Within r2SCAN, without spin-orbit coupling, averaged at 300 K, magnesium nickel hydride (space group P4_12_12, No. 92) is found to have a mean hole mass of 1.00 mₑ.
Within r2SCAN+rVV10, titanium(III) oxyfluoride (space group P2_1/c, No. 14) (remark: the magnetic order is undecided) is found to have a net magnetic moment of 0.3 μB/atom.
Within HSE06, Mg2OsH6 (space group P-3m1, No. 164) is found to have a calculated band gap of 4.1 eV.
PdTl (space group P6/mmm, No. 191) was studied in r2SCAN, from the Fermi surface, where its mean plasma frequency equals 5.20 eV.
Within LDA, LaIrP (space group I4_1md, No. 109) (compare: structure) is found to have a calculated band gap in LDA of 0.00 eV. When it is measured, the band gap is 0 eV (a metal, no gap).
Within r2SCAN, Zr3Mo2Al3B (space group Cmcm, No. 63) is found to have a density of 6.21 g/cm³, an energy above competing phases of 196 meV/atom, a cohesive energy of 5.38 eV/atom and a states at Fermi level of 0.45 per eV per atom.
LaBe2Si2 (space group I4/mmm) was studied in r2SCAN, where its net magnetic moment equals 0.0 μB/atom.
Within rev-vdW-DF2, Y2SiI2 (space group R-3m, No. 166) is found to have a volume of 32 Å³/atom.
LiSrSb (space group P-62m, No. 189) was studied in r2SCAN, averaged at 300 K, where its mean hole mass equals 0.32 mₑ.
Within r2SCAN, Chevrel-phase YMo6S8 (space group R-3) is found to have a net magnetic moment of 0.0 μB/atom.
Within HSE06, Rb2SrCd2O4 (space group C2/m) is found to have a calculated band gap of 2.7 eV.
Within r2SCAN+rVV10, magnesium tin nitride (space group Pna2_1, No. 33) is found to have a formation energy of -0.6 eV/atom.
AlNb2O2(PO4)3 (space group P1, No. 1) was studied in r2SCAN, where its calculated least direct gap equals 4.21 eV.
DyRhBi (space group F-43m, No. 216) was studied in PBEsol, where its mean linear thermal expansion at 300 K in the full quasi-harmonic approximation by PBEsol equals 11.5 10⁻⁶/K and its share of the other modes' expansion at 300 K that stiffening modes cancel, by PBEsol equals 0.0 %.
Within r2SCAN, scandium niobate (space group I4_1/amd, No. 141) is found to have an electronic permittivity of 4.36, a lowest optical vibration of -68 cm⁻¹ and a highest vibration at Γ, with the longitudinal shift of 930 cm⁻¹.
NaBiS2 (space group I41/amd) was studied in r2SCAN+rVV10, where its density equals 5.34 g/cm³, its energy above competing phases equals 22 meV/atom and its cohesive energy equals 3.33 eV/atom.
LiMg2Zr (space group P4/mmm, No. 123) was studied in r2SCAN, where its volume equals 22 Å³/atom.
Within the Bethe-Salpeter equation (on r2SCAN's bands), Ca2VN3 (space group C2/c, No. 15) is found to have a binding energy of the lowest singlet exciton by the Bethe-Salpeter equation of 0.406 eV, a height of the first bright exciton above the lowest singlet of 33 meV, a separation of the lowest singlet from the first that isn't dark of 33 meV, a total oscillator strength of the first bright exciton of 1.78 per nm³, a best-polarised oscillator strength of the first bright exciton of 5.3 per nm³ and a height of the lowest singlet exciton above the lowest triplet of 68.8 meV.
Within r2SCAN, of the electrons alone, at long wavelengths, lithium antimonate (space group R3c, No. 161) is found to have a refractive index of 1.979 and a birefringence of 0.042.
RbPtH (space group P4/mmm) was studied in HSE06, where its calculated band gap equals 1.7 eV.
Within HSE06, KCuTe2 (space group P4/mbm, No. 127) is found to have a calculated band gap of 0.6 eV.
Within r2SCAN, stannite Cu2HgGeS4 (space group I-42m, No. 121) is found to have a hole mass in the heaviest direction of 0.86 mₑ, a holes' distance to the next band at their edge of 0.03 eV, an electrons' least distance to the next band, among the states near their edge of 1.95 eV, a holes' least distance to the next band, among the states near their edge of 0.00 eV and a greatest mass of either carrier in any direction of 0.86 mₑ.
Within GW (G0W0@r2SCAN), rocksalt cesium fluoride (space group Fm-3m, No. 225) is found to have a calculated band gap of 9.1 eV. Measurements on CsF (Fm-3m) find a band gap of 10.0 eV.
CsAs2F7 (space group C2, No. 5) was studied in DD-r2SCANH with spin-orbit coupling, where its calculated band gap equals 9.4 eV.
NaAg2As2 (space group I4/mmm, No. 139) was studied in r2SCAN, where its net magnetic moment equals 0.0 μB/atom.
Within Boltzmann equation in PET-MAD, on a structure that the potential relaxed and DFT didn't, MgScBO4 (space group P2_1/m, No. 11) (temperature: 300) is found to have a share of the lattice thermal conductivity that is tunnelling between modes at 300 K by the Boltzmann equation in a learned potential of 4 %, a share of the heat-carrying phonons' scattering that is by four-phonon collisions at 300 K by the Boltzmann equation in a learned potential of 5 % and a free path beyond which half of the heat is carried at 300 K by the Boltzmann equation in a learned potential of 19.2 nm.
Within r2SCAN+rVV10, thallium tin trichloride (space group Cc, No. 9) is found to have a formation energy of -1.2 eV/atom.
β-pyrochlore CsW2O6 was studied in r2SCAN, where its share of sunlight that a flat surface absorbs equals 81 %, its plasmonic quality −ε1/ε2 at 633 nm equals 0.00, its reflectance at 633 nm equals 8 %, its transmittance of daylight through a film 10 nm thick equals 95 %, its contrast of the reflectance between polarisations at 633 nm equals 0 points and its ratio of the second-greatest to the greatest of the three principal plasma energies equals 1.
Within r2SCAN+rVV10, Pa5SnSb3 (space group P6_3/mcm, No. 193) is found to have an energy above competing phases of -10 meV/atom.
Within PBEsol, fully quasi-harmonic, cristobalite-type BPO4 (space group I-4) is found to have a mean linear thermal expansion at 300 K in the full quasi-harmonic approximation by PBEsol of 6.6 10⁻⁶/K. Measurements on BPO4 (I-4) find a linear thermal expansion coefficient of 9.4 10⁻⁶/K (powder, 298 to 1173 K, high-temperature X-ray diffraction).
CdAlCl4 (space group P-1, No. 2) was studied in HSE06, where its calculated least direct gap equals 4.14 eV.
YSb2O6 (space group P-31m) was studied in PBEsol, where its density equals 5.85 g/cm³ and its states at Fermi level equals 0.44 per eV per atom.